First-principles data

Calculations on Sc3RuAg2 intermetallic (P4/mmm) with r2SCAN meta-GGA yield a volume per atom of 19 A^3/atom.

Calculations on GaAlB2N4 (Amm2) (-2.25% biaxial strain in the (001) plane) with HSE06 hybrid DFT yield a volume per atom of 8 A^3/atom.

With DFT (PBEsol), we obtain for WMoSc2Mg2O8 (C2/m) (P = 10 GPa) (remark: not the ground state) a volume per atom of 11 A^3/atom.

With r2SCAN meta-GGA, we obtain for indium niobate (C2/m) a volume per atom of 14 A^3/atom. When InNbO4 (P2/c) is measured, the volume is 11.96 Å³/atom (diffraction).

Calculations on ScGaN2 (scandium gallium nitride) (R-3m) ([11-20] axis strained uniaxially by +1.6%) with DFT (PBEsol) yield a volume per atom of 10 A^3/atom.

Calculations on YTeF (R-3m) with HSE06 hybrid DFT yield a volume per atom of 24 A^3/atom.

Calculations on RuSn2 intermetallic (I4/mcm) with BEEF-vdW yield a volume per atom of 20 A^3/atom. In experiments on it, the volume is 19.37 Å³/atom (diffraction).

Calculations on Cd3S2Se (Immm) (P = 0.5 GPa) with MS-B86bl yield a volume per atom of 21 A^3/atom.